Simulation summary

PBEsol, at 300 K with vibrations gives Mo3ZnGa2B3 [Cmcm] a volume at 300 K with vibrations by PBEsol of 11.57 Å³ per atom.
PBEsol, at 300 K with vibrations predicts that tetragonal Mg5TlGa2 [I4/mcm] has a volume at 300 K with vibrations by PBEsol of 21.66 Å³ per atom.
When BaAu5 (P6/mmm) is measured, the volume is 21.23 Å³/atom (diffraction). PBEsol, at 300 K with vibrations gives hexagonal BaAu5 [P6/mmm] a volume at 300 K with vibrations by PBEsol of 21.70 Å³ per atom.
PBEsol, at 300 K with vibrations predicts that Ti3Nb2Si3C [P63/mcm] has a volume at 300 K with vibrations by PBEsol of 14.12 Å³ per atom.
PBEsol, at 300 K with vibrations predicts that tetragonal ZnNi4O5 [I4/m] has a volume at 300 K with vibrations by PBEsol of 9.06 Å³ per atom.
In experiments on TiH2 (I4/mmm), the volume is 7.25 Å³/atom (diffraction). PBEsol, at 300 K with vibrations gives tetragonal titanium(II) hydride a volume at 300 K with vibrations by PBEsol of 7.19 Å³ per atom.
PBEsol, at 300 K with vibrations gives NiHg3In [R-3m] a volume at 300 K with vibrations by PBEsol of 22.02 Å³ per atom.
PBEsol, at 300 K with vibrations predicts that Ge2P [F-43m] has a volume at 300 K with vibrations by PBEsol of 21.74 Å³ per atom.
PBEsol, at 300 K with vibrations gives hexagonal ScCuSn [P6_3mc] a volume at 300 K with vibrations by PBEsol of 18.74 Å³ per atom.
PBEsol, at 300 K with vibrations predicts that hexagonal AgZn3 [P6_3/mmc] has a volume at 300 K with vibrations by PBEsol of 14.84 Å³ per atom.
PBEsol, at 300 K with vibrations gives tetragonal Mg2Rh5SiB2 [P4/mbm] a volume at 300 K with vibrations by PBEsol of 12.37 Å³ per atom.
PBEsol, at 300 K with vibrations predicts that Ti2TaN3 [Immm] has a volume at 300 K with vibrations by PBEsol of 9.82 Å³ per atom.
PBEsol, at 300 K with vibrations predicts that Mg2Ni3Si Laves phase has a volume at 300 K with vibrations by PBEsol of 13.04 Å³ per atom.
PBEsol, at 300 K with vibrations predicts that tetragonal LuAu2Si2 [I4/mmm] has a volume at 300 K with vibrations by PBEsol of 17.93 Å³ per atom.
PBEsol, at 300 K with vibrations gives hexagonal Ba3Mg3CuHg2 [P-62m] a volume at 300 K with vibrations by PBEsol of 30.72 Å³ per atom.
PBEsol, at 300 K with vibrations gives hexagonal Zr5ZnSn3 [P6_3/mcm] a volume at 300 K with vibrations by PBEsol of 20.87 Å³ per atom.